- NiAu2Sb6 (P-31m): rev-vdW-DF2 N(E) within ~0.4 eV of E$_F$ 0.448 states/eV per atom
- Al$_3$La$_3$RhSn$_2$ (10-10) surface (P-62m), 6.4 Å thick layer: DFT (r2SCAN) work function 3.38 eV
- In4AlN5 (I-4m2), (100) surface, 3.4 Å film: hybrid DFT (HSE06) (remark: doubtful: the cells may differ in a second way, such as a distortion that only some of them made, so their differences needn't come from the stated change) surface formation energy 0.93 J m-2
- Ca2Pt3InAl4 (P-4m2), Y substituting for Ca, 25% Y: r2SCAN+SOC N(E) within ~0.4 eV of E$_F$ 0.462 states/eV per atom
- chalcopyrite CuGaSe2 (I-42d), Na substituting for Cu, 1 in 8: DFT-PBEsol ΔE$_{sub}$ -0.83 eV
- AsNi$_2$Y$_5$ (Fmmm), neutral yttrium self-interstitial, 32-atom supercell, elemental reference states: DFT-PBEsol E$_f$ 3.21 eV
- perovskite O$_3$VY (100) surface (Pnma), 11.2 Å thick layer: hybrid DFT (HSE06) electron affinity χ 2.43 eV
- Cu$_2$RhTi (P4/mmm), neutral rhodium on the titanium site, 32-atom supercell, elemental reference states: DFT (r2SCAN) E$_f$ 1.01 eV
- hollandite Cr$_4$KO$_8$: DFT (r2SCAN) N(E) within ~0.4 eV of E$_F$ 0.288 states/eV per atom, spin polarization near E$_F$ 100 %, maximum local spin moment 2.071 μB
- CdS$_3$SeZn$_3$ (Cm), neutral oxygen at an interstitial site, 32-atom supercell: hybrid DFT (HSE06) largest displacement of a host atom 0.427 Å
- La8AsP3Se4 (C2): PET-OMAD-S (machine-learned potential) average volume per atom 27.5 A^3/atom
- AlBiO$_6$Pb$_2$ (Fm-3m): SevenNet-l3i5 (machine-learned potential) max. Γ phonon freq. (computed cell) 684.6 1/cm
- AgAl$_3$Ta$_2$ (P6$_3$/mmc): DFT (r2SCAN) N(E) within ~0.4 eV of E$_F$ 0.250 states/eV per atom
- Ti2FePtSb2 (I-42d), (110) surface, 4.3 Å film: vdW-DF3-opt2 theoretical minimum direct band gap 0.198 eV
- Mo$_2$Sb$_3$ (100) surface (C2/m), 17.8 Å thick layer: DFT (LDA) work function 5.05 eV
- LaMg$_4$Zn$_8$ (C2/m), cadmium-for-magnesium substitution, sublattice concentration 1/8: DFT (r2SCAN) N(E) within ~0.4 eV of E$_F$ 0.267 states/eV per atom
- Hf4AlP (P4/mcc): DFT (r2SCAN) formation energy from the elements -0.71 eV/atom
- ramsdellite-type O$_2$Ti: DFT (LDA) average volume per atom 10.9 A^3/atom; vs measured: volume = 11.43 Å³/atom (diffraction)
- FeTaZr$_2$ (110) surface (P4mm), 4.4 Å thick layer: hybrid DFT (HSE06) total magnetic moment per atom 0.08 μB per atom
- Ba$_4$IrO$_6$ (R-3c), platinum-for-iridium substitution, sublattice concentration 1/4: SOGGA11 (remark: doubtful: it includes the strain energy of another functional's geometry) ΔE$_{sub}$ 0.16 eV
- BiSbSe2Te (P21/m), sheet, 2 layers: HSE06+D3 theoretical bandgap energy 1.15 eV; vs measured: bulk BiSbSe2Te (alloy, R-3m): band gap = 0.26 eV (5 K, onset of infrared transmittance)
- TlSbTeO6 (P312), (11-20) surface, 10.6 Å film: DFT (r2SCAN) theoretical minimum direct band gap 2.649 eV
- Cd$_3$Mg$_2$S$_4$Se (11-20) surface (R3m), 8.2 Å thick layer: rev-vdW-DF2 theoretical bandgap energy 1.94 eV
- Ba2MgCu3As4 (P-4m2), neutral Cu vacancy (4-fold site), 30-atom cell, from the pure elements: r2SCAN+rVV10+SOC (remark: doubtful: it includes the strain energy of another functional's geometry) E$_f$ 0.47 eV
- Pb$_4$SSe$_2$Te (001) surface (C2/m), 7.1 Å thick layer: PET-MAD-S 1.6 (machine-learned potential) (remark: doubtful: the cell's symmetry or starting geometry may have kept it from a lower structure) surface formation energy 0.62 J m-2
- magnetite (Fe$_3$O$_4$), lead-for-iron substitution (4-fold site), 4.17% Pb-doped: DFT (r2SCAN) a-axis lattice constant 8.522 Å, mean dopant-site bond length (CN = 4) 2.266 Å, change in average atomic volume 2.556 %
- C$_4$GaV$_8$ (P-1), neutral vacancy on the vanadium sublattice (site 1 of 4), 26-atom supercell, elemental reference states: DFT-PBEsol E$_f$ 3.88 eV
- In$_6$O$_8$TaV (Pmm2): DFT-PBEsol directionally averaged hole effective mass (harmonic mean) 0.501 m_e
- Ag$_2$Ba$_2$Se$_5$Th (100) surface (C2/m), 6.3 Å thick layer: hybrid DFT (HSE06) electron affinity χ 3.05 eV
- 9R-BaO$_3$Ru (R-3m), yttrium-for-ruthenium substitution (site 1 of 2), sublattice concentration 1/6: DFT (r2SCAN) a-axis lattice constant 5.777 Å, unit cell dimension c 22.39 Å, mean dopant-site bond length (CN = 6) 2.235 Å, change in average atomic volume 4.791 %
- GdScO3 (Pnma): SCAN+rVV10 total magnetic moment per atom 1.40 μB per atom
- O$_{10}$TaV$_3$ (P-4m2): PET-OMat-S+D3(BJ) (machine-learned potential) G$_{VRH}$ 33.95 GPa, aggregate Young's modulus Y (VRH) 85.34 GPa, c$_{11}$ 196.7 GPa, c$_{12}$ 67.33 GPa, c$_{13}$ 32.09 GPa, c$_{33}$ 40.19 GPa